Calculated properties

According to r²SCAN, the (010) surface of TiB (Pnma) (6.1 Å film) (remark: doubtful: it includes the strain energy of another functional's geometry) has a surface formation energy of 3.30 J m-2.
At the PET-OMat-S (machine-learned potential) level, a cadmium substitutional on indium in InCu3O2 (R-3m, rhombohedral) (substituted fraction x = 1/4) shows a ΔE_sub of 0.38 eV.
According to WC, fluorite-type Al2Cu (111) (16.5 Å thick) (remark: doubtful: it includes the strain energy of another functional's geometry) has a surface formation energy of 1.38 J m-2.
At the GGA-PBEsol level, the (001) surface of maslovite (PtBiTe) (6.8 Å thick) (remark: doubtful: it includes the strain energy of another functional's geometry) shows a surface formation energy of 0.70 J m-2.
At the r²SCAN level, a neutral Si vacancy in HfSiO4 (Cmmm) (24-atom cell, from the pure elements) (remark: doubtful: it includes the strain energy of another functional's geometry) shows a formation energy of 12.46 eV.
At the PBE+D3(BJ) level, a free-standing 2D crystal of In3Ga3S2Se4 (Cm, monoclinic) (1-layer) shows a theoretical direct gap E_g,dir of 1.810 eV.
At the GGA-PBEsol level, a lead substitutional on copper in sulvanite-type Cu3NbS4 (substituted fraction x = 1/12) shows an a of 5.485 Å, a mean dopant–neighbour distance over the 4 closest atoms of 2.927 Å and a volumetric strain based on volume per atom of 3.243 %.
According to GGA-PBEsol, ordered Hf0.25Ti0.75 (P63/mmc, hexagonal) has a cell volume per atom of 18.0 Å^3/atom.
According to optB86b-vdW, the neutral nitrogen vacancy in delta-TiN (calculated in a cell of 54 atoms) has a DOS near E_F (about ±0.4 eV) of 0.414 states/eV per atom.
At the GGA-PBE level, the neutral selenium vacancy (next to 2 Bi and 4 Sc) in a sheet of BiSc3Se2Te3S (20-atom host supercell, chemical potentials taken from the elemental phases) shows a formation energy of 2.99 eV.
At the HSE06@PBE level, ordered LiZnAs0.5P0.5 (P-4m2, tetragonal) shows a theoretical VBM–CBM gap of 1.63 eV.
At the GGA-PBEsol level, an arsenic substitutional on tellurium in wurtzite MgTe (substituted fraction x = 1/18) shows an a of 4.543 Å, a lattice constant c of 7.389 Å, a mean dopant–neighbour distance over the 4 closest atoms of 2.575 Å and a volumetric strain based on volume per atom of -1.176 %.
According to GGA-PBE, Pb substituting for Ge (next to 2 Ge, 2 Ni and 4 Pd) in PdNiGeSi (Pm) (1 in 8) has a DOS near E_F (about ±0.4 eV) of 0.301 states/eV per atom.
At the DFT-LDA level, θ-Al2O3 (001) (C2/m, monoclinic) (10.9 Å thick) (remark: doubtful: it includes the strain energy of another functional's geometry) shows a surface formation energy of 2.17 J m-2. Measurements on Al2O3 (phase not stated) find a mean surface energy of 0.905 J/m² (polycrystal).
According to EAM (force field), PtFeCo6 (Fm-3m, cubic) has a cell volume per atom of 11.4 Å^3/atom.
At the GGA-PBE level, Fe2Pt3Ni (P2/m, monoclinic) shows a heat of formation of -0.19 eV/atom.
According to GGA-PBEsol, ordered Sn0.75Ge0.25Te (Cm, monoclinic) (biaxially strained by +1.2% in the (10-10) plane ({211} in cubic notation)) has an a of 8.809 Å, a lattice constant b of 8.865 Å and a lattice constant c of 6.230 Å.
According to DFT-LDA, a sheet of rhombohedral Bi2Se3 (R-3m) (1 layer) has an ionization energy of 6.24 eV.
According to GGA-PBE, Mn3In (P-6m2) (remark: doubtful) has a magnetization M of 1.04 Bohr magnetons per atom. Experimentally, Mn3In (gamma-brass (D8_2) type, I-43m) has a saturation moment per atom of 0.038 μB (77 K).
According to r²SCAN, Ga2NAs (11-20) (P3m1, trigonal) (3.6 Å thick) has an average distance from each atom to its closest neighbor of 1.981 Å, a vertical distance between the film's topmost and bottommost nuclei of 2.880 Å and a shortest interatomic distance d_min of 1.844 Å.
At the r²SCAN level, the (110) surface of diamond (C) (3.8 Å layer with hydrogen surface passivation) shows a theoretical VBM–CBM gap of 3.21 eV. When bulk C (diamond, Fd-3m) is measured, the band gap is 5.45 eV (298 K).
According to GGA-PBEsol, GaBNSb (P3m1, trigonal) has a cell volume per atom of 15.0 Å^3/atom.
At the LAK level, ordered Ge0.5Si0.5O2 (Pmmm, orthorhombic) shows an electron effective mass m* of 0.35 m_e.
According to PBE+D3(BJ), ordered GaP0.5As0.5 (11-20) (P3m1, trigonal) (3.9 Å thick) has a theoretical VBM–CBM gap of 1.93 eV. As measured, bulk GaP0.5As0.5 (alloy, F-43m) has a band gap of 2.0 eV (300 K).
At the r²SCAN level, AgIn (100) (C2/m, monoclinic) (14.3 Å thick) (remark: doubtful: the cells may differ in a second way, such as a distortion that only some of them made, so their differences needn't come from the stated change) shows a work function φ of 4.20 eV.
According to GGA-PBEsol, Si3CSn2 (Imm2) has a heat of formation of 0.44 eV/atom.
According to HSE06@PBE, HfO2 (001) (Pbca, orthorhombic) (5.1 Å thick) has a theoretical direct gap E_g,dir of 4.888 eV. Experiment gives bulk HfO2 (phase not stated) a smallest direct gap of 5.9 eV.
At the GGA-PBE level, Al5GaSb6 (010) (Cm, monoclinic) (19.8 Å thick) shows a theoretical direct gap E_g,dir of 0.958 eV.
At the HSE06@PBE level, the (11-20) surface of BaTlSiH (P3m1) (4.5 Å film) shows a theoretical VBM–CBM gap of 0.63 eV.
At the PW91 level, NaCl-type ScSb (001) (11.8 Å thick) shows a theoretical VBM–CBM gap of 0.00 eV.
At the BLYP level, Ta2O5 (010) (Cmmm, orthorhombic) (6.6 Å thick) shows an electron affinity of 3.40 eV. As measured, Ta2O5 (phase not stated) has an electron affinity of 3.3 eV.
According to GGA-PBEsol, Na3Li3Cl4I2 (110) (P2/m, monoclinic) (3.5 Å thick) has a theoretical direct gap E_g,dir of 3.798 eV.